Computed values

SrPtH4 (Immm) | DFT (PBEsol) | density: 6.71 g/cm³
Y2Se3Br (C2/m) | hybrid DFT (HSE06) | theoretical band gap: 1.97 eV
K4BeSb2 (R-3m) | r²SCAN+rVV10 | density: 2.44 g/cm³ | energy above competing phases: 0 meV/atom | cohesive energy: 2.36 eV/atom
MgZn(SeCN)4 (P1) | DFT (r2SCAN) | electronic permittivity: 3.12 | lowest optical vibration at Γ: 32 cm⁻¹ | highest vibration at Γ, with the longitudinal shift: 2203 cm⁻¹
CaCO3 (R32) | DFT (r2SCAN) | magnetic moment: 0.00 μB/atom
malayaite (CaSnSiO5) | hybrid DFT (HSE06) | theoretical band gap: 5.33 eV
CsZrIBr6 (P-1) | r²SCAN+rVV10 | magnetic moment: 0.00 μB/atom
KNa2Sb (Fm-3m) | r²SCAN+rVV10 | density: 3.05 g/cm³ | energy above competing phases: -18 meV/atom | cohesive energy: 2.08 eV/atom
SrPt3Be2 (P6/mmm) | DFT (r2SCAN) | volume: 15.6 Å³/atom
bismuth selenobromide (Pmn21) | r²SCAN+D4 | density: 6.55 g/cm³ | energy above competing phases: 35 meV/atom [experiment: BiSeBr (Pnma): density 6.94 g/cm³ (298 K, X-ray)]
KNb3S6 (P6322), wavelength: 555, thickness: 200 | DFT (r2SCAN) | contrast of the reflectance between polarisations at 555 nm: 18 points
Li2AgSb (F-43m) | r²SCAN, of the electrons alone, at long wavelengths | refractive index: 3.928 | birefringence: 0.000
Ra2Ba4O (C222) | DFT (PBEsol) | density: 4.39 g/cm³ | states at Fermi level: 1.27 per eV per atom
Sr3CaSb2O (Immm) | DFT (r2SCAN) | electronic permittivity: 7.28 | lowest optical vibration at Γ: 63 cm⁻¹ | highest vibration at Γ, with the longitudinal shift: 383 cm⁻¹ | mean frequency of the polar vibrations: 80 cm⁻¹
HgZnBO3 (Cm) | r²SCAN+rVV10 | volume: 14.3 Å³/atom
Cu2AuVSe4 (P-42m) | r²SCAN, of the electrons alone | refractive index: 2.856 | birefringence: 0.062
Li2CdSiO4 (I-42m) | DFT (r2SCAN) | formation energy: -2.38 eV/atom
rhombohedral BTO | DFT (r2SCAN) | theoretical Kane energy of the transition across the least direct gap: 0.29 eV
Lu2S (P-3m1) | DFT (r2SCAN) | density: 8.99 g/cm³ | cohesive energy: 5.25 eV/atom | states at Fermi level: 0.806 per eV per atom
Hg2S3O10 (P2/c) | hybrid DFT (HSE06) | theoretical least direct gap: 4.56 eV
ordered GaSe0.5S0.5 (P63mc) | rev-vdW-DF2 | density: 4.42 g/cm³ | energy above competing phases: 11 meV/atom
tetragonal silver(I) iodide | r²SCAN+D4 | density-of-states mass of the electrons: 0.25 mₑ | electrons' least distance to the next band, among the states near their edge: 2.47 eV | electron mass in the lightest direction: 0.25 mₑ | electron mass in the heaviest direction: 0.27 mₑ | electrons' distance to the next band at their edge: 2.57 eV | density-of-states mass of the holes: 1.55 mₑ [experiment: AgI (phase not stated): electron mass 0.53 m_e (weighted average over directions)]
gamma-tin(IV) nitride | DFT (r2SCAN) | hole mass in the heaviest direction: 2.33 mₑ | holes' distance to the next band at their edge: 0.00 eV | electrons' least distance to the next band, among the states near their edge: 1.26 eV | holes' least distance to the next band, among the states near their edge: 0.00 eV
tantalum oxyphosphate (P4/nmm) | PBE0 | formation energy: -2.69 eV/atom
PtO2 (Pnma) | hybrid DFT (HSE06) | theoretical band gap: 2.48 eV [experiment: PtO2 (P-3m1): band gap 1.3 eV (film, optical)]
Mn2SnS4 (Cmmm) | r²SCAN, averaged at 300 K | mean hole mass: 0.67 mₑ
silver zirconium phosphate (R-3c) | r²SCAN+rVV10 | theoretical least direct gap: 4.34 eV
LiGe (P4/mmm) | DFT (PBEsol) | phonon-limited resistivity at 300 K along the best direction: 6.86 μΩ cm | ratio of the highest to the lowest resistivity by direction: 1.92 | phonon-limited resistivity at 77 K by Ziman's formula: 1.33 μΩ cm | rise of the phonon-limited resistivity with temperature at 300 K: 0.36 % per K | Drude lifetime of the electrons at 300 K: 6.5 fs | plasma energy in PBEsol: 9.57 eV
Rb2As3 (Fmmm) | DFT (r2SCAN) | density: 3.67 g/cm³ | energy above competing phases: -28 meV/atom | cohesive energy: 2.57 eV/atom
W2PSe4Cl3 (R3) | hybrid DFT (HSE06) | theoretical least direct gap: 2.04 eV
PbAl2I2Br6 (C2/m) | hybrid DFT (HSE06) | theoretical least direct gap: 3.98 eV
Ba2PtIrN2 (Pmmm) | DFT (PBEsol) | resistivity at 300 K: 5.0 μΩ cm